Task: estimate the GGA-PBEsol result for rhombohedral Zr3Mo3GaSn intermetallic [R3].
Answer: atomic volume 17.9 Å³/atom

Task: estimate the GGA-PBEsol result for VZn3 [Pm-3m].
Answer: atomic volume 13.3 Å³/atom
When it is measured, the volume is 14.24 Å³/atom (diffraction).

Q: What does SevenNet-l3i5 (machine-learned potential) give for rhombohedral nickel hydride (Ni2H) [R-3m]?
A: The atomic volume is 7.8 Å³/atom.

Task: estimate the r²SCAN result for tetragonal Ti3TaNb4Ru8 intermetallic [P4mm].
Answer: atomic volume 15.3 Å³/atom

Q: What does GGA-PBE give for cubic sodium calcium yttrium selenide (Na3CaYSe4) [P-43m]?
A: The atomic volume is 31.4 Å³/atom.

Task: estimate the r2SCAN+rVV10 result for trigonal Ga4N3Sb [P3m1] (at 1 gigapascals).
Answer: atomic volume 15.0 Å³/atom

Task: estimate the GGA-PBEsol result for trigonal hafnium tungsten titanium carbide (Hf3W3Ti2C4) [P3m1].
Answer: atomic volume 13.7 Å³/atom

Task: estimate the GGA-PBE result for AgRu [P-6m2].
Answer: atomic volume 15.7 Å³/atom

Q: What does GGA-PBEsol give for hexagonal NdNiPdAl3 intermetallic [P63/mmc]?
A: The atomic volume is 16.9 Å³/atom.

Q: What does DFT-LDA give for In4As3Sb [Cm] (-1% biaxial strain in the (001) plane)?
A: The atomic volume is 28.9 Å³/atom.

Q: What does PBE+D3(BJ) give for monoclinic niobium tungsten molybdenum sulfide (NbWMo2S8) [Cm] (at 1.5 gigapascals)?
A: The atomic volume is 17.1 Å³/atom.

Task: estimate the GGA-PBEsol result for cubic perovskite strontium titanium oxide (+1.6% biaxial strain parallel to (001)).
Answer: atomic volume 12.1 Å³/atom
In the lab, unstrained SrTiO3 (Pm-3m) shows a volume of 11.85 Å³/atom (diffraction).